Simulation summary

- TiRh2 (Pnma), (010) surface, 8.2 Å film: r2SCAN+SOC E_vac − EF 4.42 eV
- L12 CrPt3 (Pm-3m), (311) surface, 4.7 Å film: hybrid DFT (HSE06) (remark: doubtful) E_vac − EF 5.37 eV
- ScAlN2 (P4mm), neutral Al vacancy (VAl) (site 2 of 3), 48-atom simulation cell: DFT (r2SCAN) (remark: doubtful: the moment doesn't fit the electron count, so bands are partly filled on this k-mesh) total magnetization of the cell 2.226 μ_B, largest on-site spin moment 0.490 μ_B
- MgY3N (10-10) (R-3c), film thickness 3.9 Å: DFT (r2SCAN) DOS within ~0.2 eV of EF 0.995 states/eV per atom
- ZrIrP (100) (Pnma), film thickness 9.7 Å: DFT (r2SCAN) E_vac − EF 4.56 eV
- delafossite silver aluminum oxide (R-3m), Co-for-Al substitution (CoAl), on 1 of 16 sublattice sites: DFT (r2SCAN) energy of substitution 4.71 eV
- Al6P2As3Sb (P3m1), neutral Al vacancy (VAl) (site 5 of 6), 48-atom simulation cell: AM05 (remark: doubtful: the moment doesn't fit the electron count, so bands are partly filled on this k-mesh) total magnetization of the cell 0.785 μ_B, largest on-site spin moment 0.226 μ_B
- MnCo3 (11-20) (P-6m2), film thickness 7.3 Å: DFT (r2SCAN) magnetization M 2.31 μ_B/atom
- Nb3Mo4 (R-3): hybrid DFT (HSE06) (remark: doubtful: it includes the strain energy of another functional's geometry) formation enthalpy -0.13 eV/atom
- Au4Ag7 (P-6m2), neutral Au antisite on the Ag site (AuAg) (11-fold site), Au-rich case, periodic cell with 33 atoms: DFT (r2SCAN) ΔEf -0.03 eV
- NbMoSn4 (I4/mcm): OFR2 (remark: doubtful: it includes the strain energy of another functional's geometry) formation enthalpy 0.00 eV/atom
- In5S7 (C2/m): MS1 DOS within ~0.4 eV of EF 0.142 states/eV per atom
- CdCl2-type cobalt(II) chloride, nanosheet, 3L: r2SCAN+SOC CBM depth below vacuum 5.39 eV
- copper germanium selenide (Cm): SevenNet-0 (machine-learned potential) volume 22.2 A^3/atom; vs experiment: Cu2GeSe3 (Cc): volume = 21.48 Å³/atom (293 K, diffraction)
- TaWMoSi6 (110) (I4mm), film thickness 4.5 Å: rev-vdW-DF2 DOS within ~0.2 eV of EF 0.696 states/eV per atom
- V6Cr2Mo3In (Immm): SevenNet-l3i5 (machine-learned potential) arithmetic mean of the Voigt and Reuss shear moduli 44.50 GPa, Hill Young's modulus EH 125.3 GPa, maximum zone-centre phonon frequency ω_max of the modelled cell 289.7 cm-1, formation energy referenced to the Immm phases of V6Cr5In and V6Mo5In -21.09 meV/atom, ν (Hill average) 0.408, isotropic aggregate VP 6.055 km/s
- CaLaAgTe3 (110) (P21/m), film thickness 7.7 Å: optB86b-vdW CBM depth below vacuum 3.45 eV
- Mg4Bi3 (I-43d), neutral C interstitial, 28-atom cell: HSE12s+SOC DOS within ~0.4 eV of EF 0.223 states/eV per atom
- Cs2BeO2 (010) (C2/m), film thickness 11.7 Å: DFT (r2SCAN) E_vac − E_VBM 3.03 eV
- InGa3Al2P6 (C2), (100) surface, 5.9 Å film: r2SCAN+D3(BJ)-ATM CBM depth below vacuum 4.95 eV
- MnCo8 (001) (I4/mmm), film thickness 3.5 Å: hybrid DFT (HSE06) (remark: doubtful: the cells may be in different spin or electronic states, so their differences needn't come from the stated change) E_vac − EF 4.02 eV
- BeZn2Se2Te (11-20) (P3m1), film thickness 9.9 Å: HSE12s theoretical band gap Eg 2.95 eV
- ScAg5 (P4/mmm), Au substituting for Ag (next to 10 Ag), 1 in 20: r2SCAN-L DOS within ~0.4 eV of EF 0.447 states/eV per atom
- InSnSb (P3m1), (11-20) surface, 6.4 Å film: hybrid DFT (HSE06) DOS within ~0.2 eV of EF 0.167 states/eV per atom
- BaPt2InSn (010) (P21/m), film thickness 4.7 Å: DFT (r2SCAN) E_vac − EF 2.99 eV
- Ti2Al (P63/mmc): DFT (LDA) DOS within ~0.4 eV of EF 1.132 states/eV per atom
- Nb5Ru6Pd (001) (Immm), film thickness 12.7 Å: DFT (PBEsol) E_vac − EF 4.66 eV
- MoCr4Ir (F-43m), neutral Mo vacancy (VMo), 24-atom cell, chemical potentials of the pure elements: DFT (PBEsol) ΔEf 3.82 eV
- HfMo2 (Fd-3m), neutral Hf vacancy, 24-atom cell, Hf-rich: DFT (r2SCAN) ΔEf 5.90 eV
- Pd7In (Fm-3m), Ga substituting for In, 1 in 4: DFT (r2SCAN) energy of substitution 0.04 eV
- MoPt2Si2Ge (Pmc21): SevenNet-0 (machine-learned potential) (remark: without LO-TO splitting) maximum zone-center phonon frequency (no LO-TO splitting) 360 cm-1
- LaZn2Al2 (I4/mmm), neutral Zn antisite on the La site (ZnLa), 25-atom cell, chemical potentials of the pure elements: hybrid DFT (HSE06) (remark: doubtful: it includes the strain energy of another functional's geometry) ΔEf 4.06 eV